DFT results

SnGe₅Se₂Te₄ (Cm, No. 8) (+2% uniaxial strain along [001], other dimensions held) was studied in HSE06@PBE, where its theoretical smallest direct gap equals 0.925 eV. Within DFT (LDA), ordered W₀.₇₅Mo₀.₂₅S₂ (Imm2, No. 44) (+2.25% biaxial strain in the (010) plane, other dimensions held) is found to have a theoretical smallest direct gap of 1.388 eV. As measured, W0.75Mo0.25S2 (alloy, P63/mmc) has a band gap of 2.27 eV (1 layer, 300 K, scanning tunnelling spectroscopy). ordered Sn₀.₀₆₂₅Si₀.₄₃₇₅Ge₀.₅ (P4̄m2, No. 115) (+4.5% shear strain between [001] and [100]) was studied in GLLB-SC, where its theoretical smallest direct gap equals 0.442 eV. Ga₆P₃As₂Sb (P1, No. 1) was studied in DFT (LDA), where its theoretical smallest direct gap equals 0.243 eV. Within HSE06@PBE, vacancy-ordered double perovskite cesium chloroplatinate (Fm3̄m, No. 225) (+1% uniaxial strain along [111], other dimensions held) is found to have a theoretical smallest direct gap of 3.426 eV. In experiments on unstrained Cs2PtCl6 (Fm-3m), the optical gap is 2.16 eV (powder). ordered Ge₀.₅Si₂.₅N₄ (I4̄, No. 82) was studied in PBE0@PBE, where its theoretical smallest direct gap equals 5.932 eV. AlBN₂ (P6̄m2, No. 187) was studied in DFT-PBEsol, where its theoretical smallest direct gap equals 3.016 eV. Within DFT-PBEsol, magnesium silicon nitride (P3m1, No. 156) is found to have a theoretical smallest direct gap of 1.531 eV. In experiments on MgSiN2 (Pna21), the smallest direct gap is 6.35 eV (film, optical transmittance). LaGaTe3 (P3m1) was studied in B3PW91, where its theoretical smallest direct gap equals 0.996 eV. Within GW (G₀W₀@PBE), marcasite-type iron diselenide (remark: doubtful) is found to have a theoretical smallest direct gap of 0.818 eV. Within GW (G₀W₀@PBEsol), YScSi2O7 (C2) is found to have a theoretical smallest direct gap of 7.461 eV. antifluorite sodium telluride was studied in DFT-PBE, where its theoretical smallest direct gap equals 2.087 eV. Within DFT-r2SCAN, Sc2In2GaN5 (R3m) (+2% uniaxial strain along [0001]) is found to have a theoretical smallest direct gap of 1.780 eV. ZnCaO₂ (P4̄m2, No. 115) was studied in HSE06@PBE, where its theoretical smallest direct gap equals 3.773 eV. A sheet of antimony triselenide (-2% biaxial strain in its plane) was studied in DFT-PBE, where its theoretical smallest direct gap equals 0.915 eV. Within GW (G₀W₀@PBEsol), zirconium(IV) sulfide (P3̄m1, No. 164) (-1% biaxial strain in the (0001) plane) is found to have a theoretical smallest direct gap of 2.261 eV. Within DFT-PBEsol, AlBNP (P6̄m2, No. 187) (+4.5% shear strain between [1-100] and [11-20]) is found to have a theoretical smallest direct gap of 0.931 eV. orthorhombic perovskite cesium lead tribromide was studied in PBE0@PBE, where its theoretical smallest direct gap equals 4.588 eV. ordered Sc₀.₅In₀.₅N (R3̄m, No. 166) (+2% biaxial strain in the (10-10) plane) was studied in DFT-HSE06, where its theoretical smallest direct gap equals 3.075 eV. AgLi₃Cl₃Br (I4mm, No. 107) (+1% uniaxial strain along [110]) was studied in HSE06@PBE, where its theoretical smallest direct gap equals 4.788 eV. BiZnLiS₄ (I4̄, No. 82) (at 0.5 GPa) was studied in DFT-PBE, where its theoretical smallest direct gap equals 0.629 eV. Sn₂Hf₄SiGeO₁₆ (P4̄m2, No. 115) (-1.6% uniaxial strain along [110]) was studied in DFT-PBE, where its theoretical smallest direct gap equals 3.490 eV. Within HSE06@PBE, a sheet of ordered InSe₀.₅S₀.₅ (+1.2% uniaxial strain along a shortest lattice vector) is found to have a theoretical smallest direct gap of 2.265 eV. Within DFT-HSE06, Cd3SSe2 (Immm) is found to have a theoretical smallest direct gap of 0.439 eV.